When bulk Li2CdSiS4 (Pmn21) is measured, the band gap is 3.76 eV. According to HSE06, the (100) face of tetragonal Li2CdSiS4 [I-4] (5.6 Å slab) has a calculated smallest direct gap of 3.761 eV. According to HSE12s, RbMnO4 [Pnma] has a calculated smallest direct gap of 3.701 eV. According to HSE06, the (11-20) face of rhombohedral YAgOSe [R-3m] (9.9 Å slab) has a calculated smallest direct gap of 1.910 eV. In experiments on bulk ScBr3 (R-3), the optical gap is 3.5 eV (p to d band edge, approximate, optical absorption). According to HSE12, a free-standing 2D crystal of rhombohedral scandium bromide [R-3] (N = 3 layers) has a calculated smallest direct gap of 4.843 eV. At the HISS+SOC level, a sheet of YHBrI [P-3m1] (3 layers) shows a calculated smallest direct gap of 4.435 eV and a hole mass (harmonic mean over directions) of 0.932 m_e. According to PBEsol, the (11-20) surface of TlCdAsBr6 [P312] (13.9 Å film) has a calculated smallest direct gap of 2.905 eV. At the HSE06 level, the (11-20) face of rhombohedral sodium scandium sulfide NaScS2 [R-3m] (3.7 Å slab) shows a calculated smallest direct gap of 3.987 eV. At the HSE06 level, the (11-20) face of trigonal sodium rhodium sulfide NaRhS2 [P-3m1] (10.8 Å slab) shows a calculated smallest direct gap of 1.360 eV.